{"compound": "Li3Ni3SiO8", "space_group": "P2/m", "method": "PBE+U", "volume [Å³/atom]": 9.0}
{"compound": "monoclinic tetratantalum hafnium pentacarbide", "space_group": "No. 12", "system": "-2.4% [010] uniaxial strain, lateral dimensions fixed", "method": "PET-MAD-S 1.6 (machine-learned potential)", "energy relative to the unstrained cell [meV/atom]": 9.336, "uniaxial stress, positive in tension [GPa]": -11.18}
{"compound": "PtSSe", "system": "sheet", "method": "PBE", "remark": "without LO-TO splitting", "highest zone-center phonon frequency [cm-1]": 310}
{"compound": "trigonal ordered Rb0.5Li0.5Te0.25Se0.75", "space_group": "No. 156", "system": "under 0.5 GPa", "method": "HSE06@PBE", "calculated band gap [eV]": 1.41}
{"compound": "monoclinic Se3Cl2", "space_group": "No. 14", "system": "+1.2% uniaxial strain parallel to [100]", "method": "PET-MAD-S 1.6+D3(BJ) (machine-learned potential)", "volume [Å³/atom]": 26.4}
{"compound": "cubic thallous chloride", "space_group": "No. 225", "system": "+2.25% [001] uniaxial strain, lateral dimensions fixed", "method": "PBE", "energy relative to the unstrained cell [meV/atom]": 1.640, "uniaxial stress, positive in tension [GPa]": 0.712}
{"compound": "Na2LiNi3O6", "space_group": "P-1", "system": "-4.5% biaxial strain in the (010) plane, other dimensions held", "method": "RPBE", "density of states within about 0.4 eV of the Fermi level [states/eV per atom]": 0.313, "spin polarisation near the Fermi level [%]": 87.05, "largest spin moment on one atom [μB]": 0.762}
{"compound": "cubic spinel cadmium indium oxide", "measured": "density = 6.92 g/cm³ (spinel, powder), a = 9.166 Å (spinel, powder)", "method": "PBEsol", "density [g/cm³]": 6.907, "mean distance to the nearest neighbour [Å]": 2.191, "lattice constant a [Å]": 9.209, "mean distance from the In site to its 6 nearest neighbours [Å]": 2.190}
{"compound": "24R-SiC", "space_group": "R3m", "system": "+2.4% biaxial strain in the (0001) plane, other dimensions held", "method": "MEAM (force field)", "energy relative to the unstrained cell [meV/atom]": 20.94, "mean in-plane stress, positive in tension [GPa]": 12.87}
{"compound": "L21 MnCu2In", "measured": "saturation moment per atom = 1 μB (moment per Mn)", "method": "LDA", "net magnetic moment [μB/atom]": 0.92}
{"compound": "tetragonal HfCr2N3", "space_group": "No. 139", "method": "PBE", "density of states within about 0.2 eV of the Fermi level [states/eV per atom]": 0.362, "spin polarisation near the Fermi level [%]": 23.77, "largest spin moment on one atom [μB]": 2.404}
{"compound": "orthorhombic elemental silver", "space_group": "No. 63", "measured": "Ag (Fm-3m): volume = 17.06 Å³/atom (diffraction)", "method": "SevenNet-l3i5 (machine-learned potential)", "volume [Å³/atom]": 19.2}